| compound | symmetry | system | measured | functional | remark | average volume per atom [Å^3/atom] |
|---|---|---|---|---|---|---|
| WMoO6 | P21/m | +2% biaxial strain in the (001) plane | - | r2SCAN+rVV10 | - | 12.4 |
| Mn-Pt-Ni compound Mn2PtNi5 | Cmmm | +1% strain applied along the [100] axis | - | GGA-PBEsol | - | 11.5 |
| VWGe2Si2 | P4/mmm | +1% (001) biaxial strain | - | optB88-vdW | - | 14.8 |
| V2MoN3 | Immm | - | - | GGA-PBE | - | 9.2 |
| ordered K0.25Na0.75NiF3 | Pm | - | - | PBE+U | - | 12.3 |
| indium gallium arsenide (InGa2As3) | P3m1 | +1.6% (10-10) biaxial strain | - | r2SCAN meta-GGA | - | 25.2 |
| CeB3C3 | R3m | +3% (0001) biaxial strain | - | CHGNet 0.3.0 (machine-learned potential) | doubtful: it relaxed to a cell whose proportions differ from the given one's by over 8% | 9.6 |
| bismuth tantalum oxide (BiTaO4) | P-4m2 | - | BiTaO4 (Pnna): volume 13.72 Å³/atom (diffraction) | GGA-PBE | - | 12.8 |
| VNbCO | R3m | - | - | PET-OMAD-S (machine-learned potential) | - | 10.1 |
| Ba2MnGe2O7 | P-421m | - | - | PBE+U | - | 17.2 |
| SrCaV2O6 | P4/mmm | - | - | SevenNet-0 (machine-learned potential) | - | 11.7 |
| potassium platinum sulfide (KPt2S3) | R-3m | - | volume 22.63 Å³/atom (diffraction) | MACE-MPA-0 (machine-learned potential) | - | 23.8 |
| ThCr2Si2-type BaRh2As2 | - | -1% strain applied along the [100] axis | - | PW91 | - | 21.8 |
| magnesium copper aluminum oxide (MgCuAl4O8) | F-43m | - | - | GGA-PBEsol | - | 9.5 |
| ordered Mg0.5Zn0.5Se | P3m1 | - | - | GGA-PBE | - | 25.2 |
| molybdenum rhenium sulfide (MoReS4) | P-6m2 | - | - | PBE+D3(BJ) | - | 17.0 |
| AlSc4N5 | R-3m | -1% biaxial strain in the (0001) plane | - | GGA-PBE | - | 10.7 |
| silver copper chloride (AgCuCl2) | P3m1 | -1.2% (0001) biaxial strain | - | PET-OMat-S (machine-learned potential) | - | 22.7 |
| Sc-Cu compound ScCu2 | I41/amd | - | - | PET-OMat-S (machine-learned potential) | - | 15.2 |
| TaNbO5 | P2/m | - | - | GGA-PBEsol | - | 12.2 |
| SnSi2Ge3 | Cm | Cm ordering | - | revPBE | - | 24.9 |
| gallium aluminum nitride (GaAl2N3) | P3m1 | - | - | GGA-PBE | - | 11.0 |
| cadmium telluride (CdTe) | - | - | volume 34.01 Å³/atom (diffraction) | GGA-PBEsol | - | 34.2 |
| Ta3V | P2/m | - | - | GGA-PBEsol | - | 16.6 |